compound  space group  system  functional  remark  highest-frequency Γ mode without LO–TO splitting [cm^-1]  experiment
BaCd2P2  No. 164  (11-20) biaxial strain, ε = -1.5%  PET-OMAD-S (machine-learned potential)  without LO-TO splitting  268  unstrained BaCd2P2 (P-3m1): highest zone-centre phonon = 262 cm⁻¹ (powder, Raman)
CS2  P42/mnm  +2.25% biaxial strain in the (001) plane  r²SCAN+D3(BJ)  without LO-TO splitting  1546  unstrained CS2 (Cmce): highest zone-centre phonon = 1530 cm⁻¹ (ATR infrared)
Sr2NCl  R-3m  on the lattice of Ca2NCl  PET-OMat-S (machine-learned potential)  without LO-TO splitting  439  -
Ni3Bi  I4/mmm  -  PET-OMat-S (machine-learned potential)  without LO-TO splitting  197  -